Simulation summary

Calculations on 3R-gallium selenide with evGW@r2SCAN yield a calculated bandgap energy of 2.4 eV. As measured, it has a band gap of 2.1 eV (Photoluminescence).